Calculated properties

DFT-PBEsol gives cubic AuAgPd2 (Fm-3m) (remark: without LO-TO splitting) a highest optical phonon frequency at Γ of 185 cm^-1.

PET-MAD-S 1.6 (machine-learned potential) gives Cu3AsS4 (Pmn21) (-1.6% biaxial strain in the (001) plane) an atomic volume of 17.7 Å^3/atom. Experiment gives unstrained Cu3AsS4 (Pmn21) a volume of 18.27 Å³/atom (diffraction).

DFT-PBE gives orthorhombic TiPbO3 (Amm2) ((001) biaxial strain, ε = -2%) an atomic volume of 12.7 Å^3/atom. Experiment gives unstrained TiPbO3 (P4mm) a volume of 12.62 Å³/atom (298 K, diffraction).

DFT-PBE gives orthorhombic MnNa2Cl4 (Pbam) ([001] axis strained uniaxially by -3%) a largest Mn–ligand distance in the first coordination shell of 2.573 Å and a mean transverse normal strain of 0.918 %.

revTPSS gives orthorhombic Ti2MoHfO8 (Pmmm) (remark: doubtful: it includes the strain energy of another functional's geometry) an E_f of -2.76 eV per atom.

DFT-HSE06 predicts that monoclinic In6PNAs2Sb2 (Cm) (sheared by +2.4% between the [100] and [010] axes) has a theoretical band gap of 0.00 eV.

PBE+D3(BJ) gives trigonal HfSSe (P3m1) ((0001) biaxial strain, ε = -0.5%) an a-axis length of 3.638 Å, a c-axis lattice parameter of 5.936 Å, a crystal density of 7.067 g/cm^3, a mean nearest-neighbor separation of 2.575 Å, a smallest first-neighbour distance of hafnium of 2.530 Å and a largest Hf–ligand distance in the first coordination shell of 2.664 Å.

DFT-r2SCAN gives Nb3Al (Pm-3n) (on the lattice of Nb3Pb) (remark: doubtful: the average over energy may be far from the value at the Fermi level itself, and can even change the other way) a density of states within about 0.2 eV of the Fermi energy of 1.660 states/eV per atom.

DFT-PBEsol gives SnSi5 (P3m1) (-1% biaxial strain in the (0001) plane) a theoretical band gap of 0.00 eV.

PET-OMat-S (machine-learned potential) predicts that monoclinic SnSi9 (Cm) has a lowest zone-centre optic mode frequency (negative when imaginary) of 77.79 cm^-1.

PET-OMAD-S+D3(BJ) (machine-learned potential) predicts that orthorhombic Mo3WS6Te2 (Imm2) (remark: without LO-TO splitting) has a highest optical phonon frequency at Γ of 443 cm^-1.

DFT-PBEsol gives SrSc2ZrO6 (P4/mmm) (at 3 GPa) an atomic volume of 12.2 Å^3/atom.

DFT-r2SCAN predicts that tetragonal Nb2TaB2 (P4/mbm) ((001) biaxial strain, ε = +3%) has a density of states within about 0.2 eV of the Fermi energy of 0.302 states/eV per atom, a strain energy of 37.33 meV per atom and a mean in-plane stress (negative in compression) of 15.01 GPa.

DFT-PBEsol predicts that rhombohedral Co3MnLi4O8 (R-3m) ((0001) biaxial strain, ε = -3%) (remark: doubtful: the average over energy may be far from the value at the Fermi level itself, and can even change the other way) has a spin polarisation in the vicinity of the Fermi level of -70.21 %.

MACE-MPA-0 (machine-learned potential) gives orthorhombic Ga4TeSeS2 (Amm2) a Γ-point frequency of the computational cell's topmost phonon branch of 342.7 cm^-1 and an energy difference ΔE with respect to the Fmm2 ordered configuration of 4.332 meV per atom.

PET-OMAD-S (machine-learned potential) gives MgHgSe2 (P-4m2) an atomic volume of 27.4 Å^3/atom.

CHGNet 0.3.0 (machine-learned potential) gives Ti4C3N (R-3m) (+1.2% biaxial strain in the (0001) plane) an atomic volume of 10.1 Å^3/atom.

MACE-MPA-0 (machine-learned potential) predicts that rhombohedral SnZrMn2O6 (R3) has a lowest zone-centre optic mode frequency (negative when imaginary) of 111.0 cm^-1.

DFT-r2SCAN predicts that hexagonal CrTiP (P-62m) (at 15 GPa) has an atomic volume of 11.9 Å^3/atom. In the lab, CrTiP (P-62m) at ambient pressure shows a volume of 12.96 Å³/atom (diffraction).

DFT-PBEsol gives tetragonal CoMnAs (P4/nmm) (ε_biax = +2% in the (001) plane, all other strains zero) a maximum spin magnetic moment on a single atom of 3.066 μ_B and a mean in-plane stress (negative in compression) of 6.182 GPa.

PW91 predicts that hexagonal MoTaNb2P4 (P-6m2) (using the W2TaMoP4 cell parameters) has a density of states within about 0.4 eV of the Fermi energy of 0.328 states/eV per atom.

DFT-PBE predicts that a two-dimensional crystal of In4Te2SeS (uniaxial ε = +1.5% along the shortest lattice translation) has an a-axis length of 4.246 Å, a b of 7.208 Å, a mean nearest-neighbor separation of 2.729 Å, a distance between the outermost atomic planes of 5.489 Å, a smallest first-neighbour distance of selenium of 2.721 Å and a largest Se–ligand distance in the first coordination shell of 2.724 Å.

DFT-PBEsol gives cubic SnZrBa2O6 (Fm-3m) (sheared by +3.6% between the [001] and [110] axes) (remark: doubtful) an electron effective mass of 0.46 m0.

DFT-PBE gives orthorhombic Zr2SrBaO6 (Cmmm) an E_f of -3.28 eV per atom.

DFT-PBE predicts that hexagonal AlVHfC (P-6m2) (P3m1 site ordering, fraction of unlike pairs = 0%) has an atomic volume of 14.5 Å^3/atom.

PBE+D3(BJ) predicts that monoclinic NbLaS4 (Cm) has an E_f of -1.25 eV per atom.

PET-OMat-S+D3(BJ) (machine-learned potential) gives hexagonal SiC (P6_3/mmc) an atomic volume of 15.0 Å^3/atom. When SiC (R3m) is measured, the volume is 10.36 Å³/atom (diffraction).

DFT-PBE predicts that rhombohedral Bi (R-3m) has a bulk modulus B of 29 GPa. When it is measured, the bulk modulus is 31.5 GPa (298 K, isothermal).

r2SCAN+rVV10 gives fcc Fe (Fm-3m) (remark: not the ground state; doubtful) an atomic volume of 12.0 Å^3/atom. Experiment gives it a volume of 11.89 Å³/atom (diffraction).

DFT-PBE gives monoclinic Sn2Ge3Te5 (Cm) ((001) biaxial strain, ε = +2.4%) a strain energy of 1.930 meV per atom and a mean in-plane stress (negative in compression) of 0.777 GPa.

DFT-r2SCAN predicts that tetragonal Al7NiPt2Ru4 (P4mm) (at 2 GPa) has a ΔV/V_0 of -0.925 %.

PET-OMAD-S (machine-learned potential) gives rhombohedral Sn4S3Se (R-3m) (at 1.5 GPa) an atomic volume of 23.7 Å^3/atom.